## Ge2HN3 (space group No. 36)
hybrid DFT (HSE06) results
formation energy: -0.16 eV per atom

## PtAu (space group R-3m)
DFT (r2SCAN) results
bulk modulus B: 210 GPa

## Mo7O32SeZr4 (space group No. 1)
r2SCANh results
calculated energy band gap: 4.01 eV

## Li4MgHg (space group P21/m), (101) surface
DFT (r2SCAN) results
surface energy σ: 0.65 J/m^2

## Br4Cl2Rb2Tc (space group No. 139)
r2SCAN+rVV10 results
ρ_calc: 4.08 g/cm3
energy above the lowest-energy combination of other phases: 4 meV per atom
cohesive energy of the solid: 3.33 eV per atom

## MoN2Ti (space group No. 59), dilute B impurity
DFT (r2SCAN) results
solution energy of B on the N site: 1.12 eV
heat of solution of boron on the nitrogen sublattice at the solubility limit: 2.79 eV
misfit volume of substitutional boron on the nitrogen sublattice: 2.4 Å^3

## YCuW2O8 (space group P2/c), start: r²SCAN, carriers: electrons
G0W0 from r2SCAN, with spin-orbit coupling where it matters, averaged at 300 K, over all directions results
average electron effective mass (G0W0): 2.48 m₀

## Br6Cd2Co (space group No. 162)
r2SCAN+rVV10 results
exfoliation energy per unit area: 12.9 meV Å⁻²
exfoliation energy per unit area without the van der Waals term: 1.96 meV Å⁻²

## FeSiZr (space group No. 62), spin polarisation off
r2SCAN+rVV10 results
ρ_calc: 6.63 g/cm3
cohesive energy of the solid: 5.89 eV per atom
DOS at E_F: 0.328 per eV per atom

## Ca5N6Si2 (space group No. 15)
G0W0 with the Bethe-Salpeter equation (from r2SCAN) results
remark: estimated for the indirect exciton, with the direct one at 3.61 eV
calculated E_g^opt (G0W0+BSE): 3.42 eV

## AuGeSc2 (space group No. 11)
DFT (r2SCAN) results
net spin moment: 0.00 μB/atom

## AlSe3Si (space group No. 162)
DFT (r2SCAN) results
average volume per atom: 23.9 Å3/atom

## AlLiMg14O16 (space group No. 123)
DFT (r2SCAN) results
formation energy: -2.97 eV per atom

## ordered CuGa0.5Al0.5Se0.5S1.5 (space group No. 1)
DFT (r2SCAN) results
net spin moment: 0.00 μB/atom

## KZn4As2P (space group R-3m)
r2SCAN+rVV10 results
net spin moment: 0.00 μB/atom

## Hf3Se2 (space group No. 139)
r2SCAN+D4 results
calculated energy band gap: 0.00 eV

## α'-O4SiSr2 (space group No. 62)
hybrid DFT (HSE06) results
calculated energy band gap: 6.34 eV

## LaPd6Th (space group No. 123)
DFT (r2SCAN) results
formation energy: -0.91 eV per atom

## AsCsSe3(021) surface (space group No. 4)
r2SCAN+rVV10 results
surface energy σ: 0.30 J/m^2

## α-BiNbO4
hybrid DFT (HSE06) results
calculated energy band gap: 4.43 eV
observed: optical gap 3.08 eV (at an unstated temperature, by diffuse reflectance, on a polycrystal)

## AgO8RuS2 (space group No. 12)
DFT (r2SCAN) results
bulk modulus B: 53 GPa

## V5SiC2 (space group I4/mcm)
DFT (r2SCAN) results
γ (most stable face and termination, C-rich limit): 3.01 J/m^2

## MgOsO4 (space group Cmmm)
DFT (r2SCAN) results
net spin moment: 0.00 μB/atom

## GeMoSc (space group No. 189)
DFT (r2SCAN) results
average volume per atom: 17.5 Å3/atom

## HfMoAl (space group Cmcm), (201) surface
DFT (r2SCAN) results
surface energy σ: 2.37 J/m^2

## F7Sb2 (space group No. 11), H in an interstitial position (H(i))
the study of a defect (r2SCAN+rVV10, against HSE06's band edges) results
mid-gap defect formation energy in the most favourable chemical-potential limit: 0.51 eV

## tr6-CaSi2
r2SCAN+rVV10 results
modulus of rigidity (G): 44 GPa
E: 109 GPa

## GaZnZr4 (space group No. 97)
DFT (r2SCAN) results
bulk modulus B: 107 GPa

## Al2BiP (space group I-42d), Fe on Al's site
the study of a defect (r2SCAN+rVV10, against HSE06's band edges) results
mid-gap defect formation energy in the most favourable chemical-potential limit: 2.62 eV

## N4ScTi5 (space group No. 12)
DFT (r2SCAN) results
calculated energy band gap: 0.00 eV

## SeSi2 (space group No. 63), Zn in an interstitial position (Zn(i))
the study of a defect (r2SCAN+rVV10, against HSE06's band edges) results
mid-gap defect formation energy in the most favourable chemical-potential limit: 2.12 eV
interstitial E_f at E_F = E_g/2 (elemental chemical potential): 1.22 eV

## DyOPZn(10-14) surface (space group No. 166)
DFT (r2SCAN) results
surface energy σ: 0.70 J/m^2